{"formula": "W3Eu2O12", "sg": "C2/c", "xc": "HSE06", "formation energy per atom [eV/atom]": -2.47}
{"formula": "argyrodite-type Ag7AsS6", "xc": "r2SCAN+D4", "formation energy per atom [eV/atom]": -0.15, "experiment": "formation enthalpy -201.9 kJ/mol (powder, 298 K, EMF with solid electrolyte)"}
{"formula": "SnMnPd2", "sg": "Fm-3m", "xc": "HSE06, corrected for spin-orbit coupling", "formation energy per atom [eV/atom]": -0.72}
{"formula": "chalcopyrite CdGeAs2", "sg": "I-42d", "xc": "OFR2", "formation energy per atom [eV/atom]": -0.11, "experiment": "formation enthalpy -64.8 kJ/mol"}
{"formula": "tetragonal Ru2Ge3", "xc": "LAK", "formation energy per atom [eV/atom]": -0.28}
{"formula": "sillenite-type Bi12GeO20", "xc": "revTPSS", "formation energy per atom [eV/atom]": -1.30}
{"formula": "Ba2YCu3O7", "sg": "Pmmm", "xc": "optB86b-vdW", "formation energy per atom [eV/atom]": -2.02, "experiment": "formation enthalpy -2660 kJ/mol (solution calorimetry)"}
{"formula": "cubic Laves phase Zn2Hf", "xc": "revTPSS", "formation energy per atom [eV/atom]": -0.26}
{"formula": "Ce3Pd3Bi4", "sg": "I-43d", "xc": "r²SCAN", "formation energy per atom [eV/atom]": -0.89}
{"formula": "BaTiSi3O9", "sg": "P-6c2", "xc": "HSE06", "formation energy per atom [eV/atom]": -3.08}
{"formula": "CsCl-type AgLa", "sg": "Pm-3m", "xc": "vdW-DF2", "formation energy per atom [eV/atom]": -0.38}
{"formula": "BaTm2CuO5", "sg": "Pnma", "xc": "revPBE", "formation energy per atom [eV/atom]": -2.57}
{"formula": "wolframite TaInO4", "xc": "SCAN", "formation energy per atom [eV/atom]": -2.61}
{"formula": "La3S4", "sg": "I-43d", "xc": "r2SCAN+D3", "formation energy per atom [eV/atom]": -2.52, "experiment": "formation enthalpy -401 kcal/mol (298 K)"}
{"formula": "Au3Tm", "sg": "Pmmn", "xc": "vdW-DF2", "formation energy per atom [eV/atom]": -0.78}
{"formula": "SbTeI", "sg": "C2/m", "xc": "r2SCAN+D3", "formation energy per atom [eV/atom]": -0.26, "experiment": "formation enthalpy -55.9 kJ/mol, or -0.193 eV per atom (at 298 K, by electromotive force measurements)"}